TiNbCo₄ (space group Pmma) (2 + 2 superlattice) was studied in vdW-DF-cx, where its D(E) averaged from about 0.4 eV below to about 0.4 eV above EF equals 1.562 states/eV per atom, its spin polarization near the Fermi level equals -10.93 % and its highest spin moment of any atom equals 0.469 μB.
SnSiO4 (space group Cmmm) was studied in RPA@r2SCAN, where its E_f equals -2.30 eV per atom.
Within vdW-DF-cx, In₄AlBP₂Bi₄ (space group C222) (1 + 1 superlattice) (remark: doubtful: it includes the strain energy of another functional's geometry) is found to have an E_f of 0.19 eV per atom.
Within MACE-MPA-0 (machine-learned potential), MnCo₆Pt (space group Pmm2) is found to have a bulk modulus B0 of 172 GPa.
Within GGA-PBEsol, rock-salt VC (space group Fm-3m) is found to have an E_f of -0.54 eV per atom. Experimentally, it has a formation enthalpy of -105.1 kJ/mol (B1, 298 K).
argutite (GeO₂) was studied in HSE06+BSE, where its optical reflectivity at a wavelength of 589 nm equals 11.30 % and its n at 589 nm equals 2.013. Experimentally, GeO2 (P42/mnm) has a refractive index of 2.016 (crystalline, 6-coordinated Ge, at 589 nm, mean over crystal directions if anisotropic).
Within WC, rock-salt PbSe (space group Fm3̄m) is found to have a bulk modulus B0 of 57 GPa. Measurements on it find a bulk modulus of 54.1 GPa.
Within r2SCAN+SOC, NbIn (space group R-3m) is found to have a D(E) averaged from about 0.4 eV below to about 0.4 eV above EF of 0.669 states/eV per atom.
MnCoFe₂Al₈ (space group P4/mmm) (2 + 2 superlattice) was studied in PBEsol+DMFT, where its largest lasting magnetic moment of any d shell in the paramagnetic regime equals 1.060 μB, its largest equal-time local magnetic moment of any d shell equals 2.083 μB and its quasiparticle mass enhancement equals 2.051.
KNaPo (space group P4/nmm) was studied in HSE, where its median optical transition energy E_med equals 4.994 eV.
Within r²SCAN, Hf₂Cu₃ (space group P4/nmm) is found to have a D(E) averaged from about 0.4 eV below to about 0.4 eV above EF of 0.414 states/eV per atom.
In₈TeSeS₂ (space group Pmm2) (2 + 2 superlattice) was studied in PET-MAD-S 1.6 (machine-learned potential), where its V/N equals 26.9 A^3/atom.
Rb₂Al₂BiAsH₂ (space group Pm) (1 + 1 superlattice) was studied in TASK, where its CBM effective mass equals 0.23 m_0.
Pb₃SnSe₂Te₂ (space group Cm) was studied in TM (remark: doubtful), where its CBM effective mass equals 0.21 m_0.
LiIr2Si (space group Fm-3m) was studied in GGA-PBEsol, where its E_f equals -0.70 eV per atom.
Tm₂PdPtSb₂ (space group P4̄m2) (1 + 1 superlattice) was studied in HSE12 (remark: doubtful: the cells may be in different spin or electronic states, so their differences needn't come from the stated change), where its highest spin moment of any atom equals 2.014 μB.